Crystal & Symmetry & Case & Functional & Remark & Result & lab value \\
\hline
3R beta-CuCNS & R3m & - & r²SCAN & doubtful: two programs disagree under PBEsol & lattice thermal conductivity at 300 K, averaged over x, y and z 3.192 W m⁻¹ K⁻¹; in-plane (⊥ c) lattice thermal conductivity at 300 K 2.460 W m⁻¹ K⁻¹; lattice thermal conductivity parallel to c (300 K) 4.655 W m⁻¹ K⁻¹; mean κ$_{lat}$ of the monoisotopic crystal at T = 300 K 3.200 W m⁻¹ K⁻¹ & - \\
MoN$_{2}$ & P6$_{3}$/mmc & - & PET-OMat-S+D3(BJ) (machine-learned potential) & - & lattice thermal conductivity at 300 K, averaged over x, y and z 161.8 W m⁻¹ K⁻¹; in-plane (⊥ c) lattice thermal conductivity at 300 K 168.0 W m⁻¹ K⁻¹; lattice thermal conductivity parallel to c (300 K) 149.5 W m⁻¹ K⁻¹; mean κ$_{lat}$ of the monoisotopic crystal at T = 300 K 244.3 W m⁻¹ K⁻¹ & - \\
InAl3P4 & Amm2 & at 3 GPa & PET-MAD-S 1.6+D3(BJ) (machine-learned potential) & - & lattice thermal conductivity at 300 K, averaged over x, y and z 35.60 W m⁻¹ K⁻¹; mean κ$_{lat}$ of the monoisotopic crystal at T = 300 K 35.68 W m⁻¹ K⁻¹ & - \\
HfTiO4 & P2/c & - & PET-OMat-S (machine-learned potential) & - & lattice thermal conductivity at 300 K, averaged over x, y and z 5.917 W m⁻¹ K⁻¹; mean κ$_{lat}$ of the monoisotopic crystal at T = 300 K 5.928 W m⁻¹ K⁻¹ & - \\
NaGeP & P3m1 & - & r²SCAN & - & lattice thermal conductivity at 300 K, averaged over x, y and z 5.865 W m⁻¹ K⁻¹; in-plane (⊥ c) lattice thermal conductivity at 300 K 7.625 W m⁻¹ K⁻¹; lattice thermal conductivity parallel to c (300 K) 2.347 W m⁻¹ K⁻¹; mean κ$_{lat}$ of the monoisotopic crystal at T = 300 K 6.150 W m⁻¹ K⁻¹ & - \\
InP & P4$_{2}$/mnm & - & PET-OMAD-S (machine-learned potential) & - & lattice thermal conductivity at 300 K, averaged over x, y and z 21.03 W m⁻¹ K⁻¹; in-plane (⊥ c) lattice thermal conductivity at 300 K 18.86 W m⁻¹ K⁻¹; lattice thermal conductivity parallel to c (300 K) 25.37 W m⁻¹ K⁻¹; mean κ$_{lat}$ of the monoisotopic crystal at T = 300 K 21.10 W m⁻¹ K⁻¹ & InP (F-43m): thermal conductivity 68 W/(m K) (300 K, handbook value); InP (phase not stated): thermal conductivity 0.68 W/(cm K) (polycrystal, 298 K, n-type, n = 6.3e16 cm-3 at 77 K); InP (zincblende, F-43m): thermal conductivity 0.7 W/(cm K) (300 K) \\
BaO & P63/mmc & - & r²SCAN & doubtful & lattice thermal conductivity at 300 K, averaged over x, y and z 6.801 W m⁻¹ K⁻¹; mean κ$_{lat}$ of the monoisotopic crystal at T = 300 K 6.818 W m⁻¹ K⁻¹ & BaO (Fm-3m): thermal conductivity 3 W/(m K) (300 K, experimental value quoted from Landolt-Börnstein) \\
Hf$_{3}$N$_{4}$ & R$\bar{3}$m & - & PET-MAD-S 1.6 (machine-learned potential) & - & lattice thermal conductivity at 300 K, averaged over x, y and z 4.004 W m⁻¹ K⁻¹; in-plane (⊥ c) lattice thermal conductivity at 300 K 4.343 W m⁻¹ K⁻¹; lattice thermal conductivity parallel to c (300 K) 3.326 W m⁻¹ K⁻¹; mean κ$_{lat}$ of the monoisotopic crystal at T = 300 K 4.011 W m⁻¹ K⁻¹ & - \\
ilmenite-type MgGeO$_{3}$ & R$\bar{3}$ & uniaxial [0001] strain of +0.5% & PET-OMat-S (machine-learned potential) & - & lattice thermal conductivity at 300 K, averaged over x, y and z 11.53 W m⁻¹ K⁻¹; in-plane (⊥ c) lattice thermal conductivity at 300 K 12.45 W m⁻¹ K⁻¹; lattice thermal conductivity parallel to c (300 K) 9.699 W m⁻¹ K⁻¹; mean κ$_{lat}$ of the monoisotopic crystal at T = 300 K 11.79 W m⁻¹ K⁻¹ & - \\
MgTe & Fm-3m & - & r²SCAN & - & lattice thermal conductivity at 300 K, averaged over x, y and z 4.943 W m⁻¹ K⁻¹; mean κ$_{lat}$ of the monoisotopic crystal at T = 300 K 5.027 W m⁻¹ K⁻¹ & - \\
lithium niobite (LiNbO$_{2}$) & - & uniaxial [11$\bar{2}$0] strain of +1% & PET-MAD-S 1.6+D3(BJ) (machine-learned potential) & - & lattice thermal conductivity at 300 K, averaged over x, y and z 14.64 W m⁻¹ K⁻¹; in-plane (⊥ c) lattice thermal conductivity at 300 K 19.70 W m⁻¹ K⁻¹; lattice thermal conductivity parallel to c (300 K) 4.523 W m⁻¹ K⁻¹; mean κ$_{lat}$ of the monoisotopic crystal at T = 300 K 14.76 W m⁻¹ K⁻¹ & - \\
InGaP$_{2}$ & P3m1 & at 1.5 GPa & PET-OMat-S+D3(BJ) (machine-learned potential) & - & lattice thermal conductivity at 300 K, averaged over x, y and z 36.96 W m⁻¹ K⁻¹; in-plane (⊥ c) lattice thermal conductivity at 300 K 38.95 W m⁻¹ K⁻¹; lattice thermal conductivity parallel to c (300 K) 32.98 W m⁻¹ K⁻¹; mean κ$_{lat}$ of the monoisotopic crystal at T = 300 K 38.08 W m⁻¹ K⁻¹ & - \\